{"compound": "NaAg2Sb", "space_group": "Fm-3m", "method": "SevenNet-l3i5 (machine-learned potential)", "remark": "without LO-TO splitting", "highest phonon wavenumber at q = 0 (without LO–TO splitting) [cm-1]": 163}
{"compound": "LuAuGe", "space_group": "P63mc", "system": "at 4 GPa", "method": "PBEsol", "remark": "doubtful", "phonon-limited basal-plane resistivity at 300 K [micro-ohm cm]": 50.13, "e-ph resistivity at 300 K (I ∥ c) [micro-ohm cm]": 116.5, "dimensionless electron–phonon coupling λel-ph": 0.162, "electron MFP at 300 K [nm]": 18.97, "measured": "LuAuGe (P63mc) at ambient pressure: resistivity = 90 μΩ cm (polycrystal, 300 K)"}
{"compound": "loellingite FeAs2", "system": "uniaxially strained by -3% along [100]", "method": "GW (G₀W₀@PBEsol)", "calculated lowest direct band-gap energy E_dir [eV]": 0.667}
{"compound": "Al", "space_group": "R-3m, No. 166", "method": "LDA", "density of electronic states g(E) within roughly 0.4 eV on either side of the Fermi level [states/eV per atom]": 0.243}